First-principles data

Crystal & Symmetry & Method & Remark & Result & observed \\
\hline
HfZrWC$_{3}$ & #186 & DFT (r2SCAN) & - & mass density 11.53 g/cc; energy relative to competing phases 18 meV atom⁻¹; energy of cohesion 7.88 eV/atom; DOS at the Fermi level 0.02 per eV per atom & - \\
ordered Sr$_{0.5}$Ca$_{0.5}$F$_{2}$ & #123 & r2SCAN+U, scaled to measurement & - & photoluminescence (PL) emission energy of divalent manganese from r2SCAN with a Hubbard U correction 2.37 eV & - \\
(01$\bar{1}$2)-oriented Pb$_{16}$PdZr$_{15}$O$_{48}$ surface & #146 & DFT (r2SCAN) & may be polar & surface energy γ 1.0 J/m² & - \\
pyrophanite (MnTiO$_{3}$) & - & hybrid DFT (HSE06) & - & V/N 11 Å³/atom & volume = 10.89 Å³/atom (diffraction) \\
NaPd$_{3}$P$_{6}$ & #15 & DFT (PBEsol) & - & mass density 5.25 g/cc & - \\
Zn$_{16}$Ti$_{15}$WO$_{48}$ & #146 & r2SCANh & - & V/N 10 Å³/atom & - \\
Mo$_{3}$GaSi$_{5}$ & #5 & DFT (r2SCAN) & - & V/N 14 Å³/atom & - \\
Cu$_{2}$Al$_{3}$ & #164 & DFT (r2SCAN) & - & E$_{f}$ -0.2 eV/atom & - \\